First-principles data

We ran WC on YFeIn₅ (space group P4/mmm) (remark: not the ground state) and found that its magnetization M is 0.19 μB/atom.

When LaSiBi₂ (space group P4/mmm) is calculated with PBEsol, the lowest ω_opt(Γ) (< 0 if imaginary) is 69.38 cm-1.

When NiAg₂CuIn₂ (space group P3m1) is calculated with SOGGA, the density of states within about 0.2 eV of the Fermi energy is 0.324 states/eV per atom.

When Sc₂PSbO₈ (space group Cmmm) is calculated with r²SCAN, the orientationally averaged effective hole mass (harmonic average) is 2.031 m0, the shear modulus (VRH average) is 114.7 GPa, the VRH-averaged elastic modulus E is 291.7 GPa, the VRH Poisson's ratio is 0.272 and the polycrystalline longitudinal elastic wave velocity vl is 8.725 km s⁻¹.

We ran optPBE-vdW on Au₄Cu₃ (space group I4/mmm) and found that its mean atomic volume is 15.7 Å³ per atom.

We ran MACE-MPA-0 (machine-learned potential) on Ta3Rh3Cu4 (space group P3m1) and found that its heat of formation is 0.12 eV atom⁻¹.

We ran PBEsol on Co₃Pt₂ (space group P3̄m1) and found that its calculated band-gap energy is 0.00 eV.

We ran SCAN+rVV10 on SiO₂ (space group Cc) (-0.75% biaxial strain in the (001) plane) (remark: doubtful) and found that its orientationally averaged effective hole mass (harmonic average) is 2.378 m0.

We ran BEEF-vdW on HfCoGa₅ (space group P4/mmm) and found that its heat of formation is -0.32 eV atom⁻¹.

When PbZn4S2Te3 (space group Cm) is calculated with HSE06, the average distance from the Pb site to its 4 nearest neighbors is 2.968 Å.

We ran PBEsol on TaAg₃ (space group P6̄m2) and found that its density of states within about 0.2 eV of the Fermi energy is 0.500 states/eV per atom, its mean carrier speed at the Fermi energy is 5.965 10⁵ m/s, its shear modulus (VRH average) is 42.11 GPa, its VRH-averaged elastic modulus E is 115.0 GPa, its C11 is 215.6 GPa and its C12 is 142.0 GPa.

When CoNi₃Cu₄ (space group Cmm2) is calculated with LDA, the density of states within about 0.2 eV of the Fermi energy is 1.196 states/eV per atom, the spin polarization near the Fermi level is -63.21 % and the highest spin magnetic moment among all atomic sites is 1.477 μB.

When Zr₅Ti₃Co₂Ag₆ (space group I4mm) (at 2.5 GPa) is calculated with r²SCAN, the calculated band-gap energy is 0.00 eV.

When SNF₃ (space group Pnma) is calculated with HSE06+D3, the crystal density is 2.239 g/cc, the mean nearest-neighbour distance is 1.485 Å, the shortest N–neighbor distance in the first coordination shell is 1.401 Å and the first-shell N bond distance (max.) is 1.401 Å.

When MnFeCo₂Ni₄ (space group Pmm2) (-4.5% biaxial strain in the (001) plane, other dimensions held) is calculated with revTPSS, the density of states within about 0.2 eV of the Fermi energy is 0.884 states/eV per atom, the spin polarization near the Fermi level is -9.84 % and the highest spin magnetic moment among all atomic sites is 2.993 μB.

We ran WC on V₅Pd (space group C2/m) (-0.75% biaxial strain in the (001) plane) and found that its density of states within about 0.2 eV of the Fermi energy is 0.924 states/eV per atom.

We ran r²SCAN on cubic CaZrO₃ (space group Pm3̄m) and found that its mean atomic volume is 13.9 Å³ per atom. In experiments on it, the volume is 12.99 Å³/atom (diffraction).

We ran LDA on MgIn₂Te₄ (space group I422) (at 4 GPa) and found that its mean atomic volume is 28.0 Å³ per atom.

We ran r²SCAN on Sn₈Si₇C (space group R3m) (at 4 GPa) and found that its mean atomic volume is 24.4 Å³ per atom.

We ran HSE06 on Sc2FeIn (space group P4/mmm) (remark: doubtful: it includes the strain energy of another functional's geometry) and found that its heat of formation is -0.14 eV atom⁻¹.

When Y₃CoTe (space group P2₁/m) (+1.5% shear strain between [010] and [100]) is calculated with r²SCAN+rVV10, the density of states within about 0.2 eV of the Fermi energy is 0.636 states/eV per atom.

When MnAlB (space group C2/m) (+3.6% biaxial strain in the (001) plane, other dimensions held) is calculated with HSE06, the calculated band-gap energy is 0.74 eV.

When Ti₃TaC₃ (space group Cmcm) (+1.6% biaxial strain in the (010) plane) is calculated with mBEEF, the density of states within about 0.4 eV of the Fermi energy is 0.366 states/eV per atom.

We ran LDA on ZrSnSi₆C₄Ge₄ (space group Amm2) (remark: doubtful: it includes the strain energy of another functional's geometry) and found that its heat of formation is 0.22 eV atom⁻¹.